Within r²SCAN, the point defect W_Mo (next to 4 Mo and 4 Nb) in Nb7Mo5 (Cmmm) (1 in 10) is found to have a lattice constant a of 6.484 Å, a lattice constant b of 19.43 Å, a lattice constant c of 3.222 Å, a mean distance from the doped site to its 8 nearest neighbours of 2.771 Å and a change in volume per atom of 0.060 %.
YTlGeBr6 (P312) was studied in HSE, where its lattice constant a equals 7.279 Å and its lattice constant c equals 7.336 Å.
Within r²SCAN, the point defect Na_Si in Ti3C2Si MAX phase (1 in 8) is found to have a lattice constant a of 3.079 Å, a lattice constant c of 17.80 Å, a mean distance from the doped site to its 6 nearest neighbours of 2.818 Å and a change in volume per atom of 1.450 %.
The point defect In_Pb in FrPbF3 (R3c) (1 in 6) was studied in HSE, where its lattice constant a equals 6.860 Å, its lattice constant c equals 16.72 Å, its mean distance from the doped site to its 6 nearest neighbours equals 2.307 Å and its change in volume per atom equals -2.021 %.
ScIn2GaN4 (C2/m) was studied in r²SCAN, where its lattice constant a equals 10.57 Å, its lattice constant b equals 3.197 Å, its lattice constant c equals 5.544 Å, its density equals 7.197 g/cm³, its mean distance to the nearest neighbour equals 2.214 Å and its β of the conventional cell equals 99.72 °.
Within r²SCAN, NbWIrO9 (P3) is found to have a lattice constant a of 5.377 Å and a lattice constant c of 6.633 Å.
Cd2Mn3O8 (C2/m) was studied in r²SCAN (remark: not the ground state), where its lattice constant a equals 10.80 Å, its lattice constant b equals 5.797 Å and its lattice constant c equals 4.927 Å. Measurements on it find a = 10.8, b = 5.8, c = 4.93 Å (powder X-ray diffraction, on the paper's own axes).
SO3 (P21/c) was studied in r2SCAN+rVV10, where its lattice constant a equals 6.060 Å, its lattice constant b equals 4.029 Å, its lattice constant c equals 8.857 Å and its β of the conventional cell equals 110.0 °. Experiment gives it a = 6.2, b = 4.06, c = 9.31 Å (X-ray diffraction, on the paper's own axes).
Within r²SCAN, IrSnSe (P21/c) is found to have a lattice constant a of 6.439 Å, a lattice constant b of 6.377 Å, a lattice constant c of 6.473 Å, a density of 10.59 g/cm³, a mean distance to the nearest neighbour of 2.524 Å and a β of the conventional cell of 113.1 °.
Within HSE, CsHO (Pnma) is found to have a lattice constant a of 4.514 Å, a lattice constant b of 4.402 Å, a lattice constant c of 11.71 Å, a density of 4.282 g/cm³, a mean distance to the nearest neighbour of 1.653 Å and a shortest distance between two atoms of 0.964 Å.
The point defect Ti_Mo (site 1 of 4) in Mo2Ru3Co2 (P3m1) (8.33% Ti) was studied in GGA-PBEsol, where its lattice constant a equals 2.684 Å, its lattice constant c equals 29.52 Å, its mean distance from the doped site to its 12 nearest neighbours equals 2.671 Å and its change in volume per atom equals -0.075 %.
Zn substituting for Si (site 1 of 8) in 24R-SiC (R3m) (12.5% Zn) was studied in r²SCAN, where its lattice constant a equals 3.072 Å, its lattice constant c equals 62.17 Å, its mean distance from the doped site to its 4 nearest neighbours equals 2.067 Å and its change in volume per atom equals 2.438 %.